PET-OMat-S (machine-learned potential) predicts that LiLuO2 (space group I4_1/amd) has a mean atomic volume of 12 Å3/atom.
PET-MAD-S 1.6 (machine-learned potential) gives In4Al2Sb3As3 (space group P-4m2) a mean atomic volume of 30 Å3/atom.
Experimentally, InCl (P213) has a volume of 29.56 Å³/atom (diffraction). GGA-PBEsol predicts that InCl (space group Fm-3m) has a mean atomic volume of 31 Å3/atom.
GGA-PBEsol gives Sr2Ni2SnSi3 (space group Cm) (-0.75% uniaxial strain along [100]) a mean atomic volume of 19 Å3/atom.
GGA-PBEsol gives Lu5CSe4 (space group I4/m) a mean atomic volume of 20 Å3/atom.
r²SCAN predicts that In3Se (space group Imm2) has a mean atomic volume of 27 Å3/atom.
GGA-PBEsol gives Co3Pd2Si5 (space group C2/m) a mean atomic volume of 12 Å3/atom.
r2SCAN+D3(BJ) predicts that TaSe5 (space group Cmcm) (at 4.5 GPa) has a mean atomic volume of 21 Å3/atom.
TPSS predicts that MnFePdNi (space group Pmmm) (at 3 GPa) has a mean atomic volume of 12 Å3/atom.
rev-vdW-DF2 gives HfZr2S3Se3 (space group R3) a mean atomic volume of 24 Å3/atom.
r²SCAN gives SrAu2GeS4 (space group I222) a mean atomic volume of 24 Å3/atom.
GGA-PBEsol gives Mn4CoPdNi2 (space group Cmmm) (at 10 GPa) a mean atomic volume of 10 Å3/atom.